Calculated properties

tetragonal CoRh₂Pt [I4̄m2, tetragonal] was studied in HSEsol, where its calculated energy band gap equals 0.00 eV.
trigonal Zr₆C [P3̄1m, trigonal] was studied in HSE06 hybrid DFT, where its calculated energy band gap equals 0.00 eV.
tetragonal SrAuSn₃ [I4mm, tetragonal] was studied in HSE06 hybrid DFT, where its calculated energy band gap equals 0.00 eV.
orthorhombic Al₂BN₂P [Imm2, orthorhombic] (on the lattice of Ga2BN2P) was studied in HSE06 hybrid DFT, where its calculated energy band gap equals 1.92 eV.
Mg3CdO4 [C2/m] was studied in mBJ, where its calculated energy band gap equals 4.23 eV.
In the lab, KBiSe2 (R-3m) at ambient pressure shows a band gap of 1.09 eV (powder, diffuse reflectance). rhombohedral KBiSe₂ [R3m, rhombohedral] (at 1.5 GPa) was studied in r2SCAN+D3(BJ)-ATM, where its calculated energy band gap equals 1.41 eV.
monoclinic HgPb₂Cl₄ [C2/m, monoclinic] was studied in HSE06 hybrid DFT, where its calculated energy band gap equals 3.05 eV.
Within evGW0@r2SCAN, Ag2CdGeSe2Te2 [C2] is found to have a calculated energy band gap of 0.59 eV.
Within revPBE0, tetragonal AgZnAsS₄ [I4̄, tetragonal] is found to have a calculated energy band gap of 3.36 eV.
Within BEEF-vdW, Pd3Nb2O8 [P-1] (on the lattice of Cu3Nb2O8) is found to have a calculated energy band gap of 0.00 eV.
Within evGW@r2SCAN, orthorhombic ScAlO₃ [Pmc2₁, orthorhombic] is found to have a calculated energy band gap of 7.17 eV.
Measurements on unstrained BP (zincblende, F-43m) find a band gap of 2.1 eV (300 K). Within HISS, hexagonal BP [P6̄m2, hexagonal] (-1% uniaxial strain along [1-100]) is found to have a calculated energy band gap of 1.27 eV.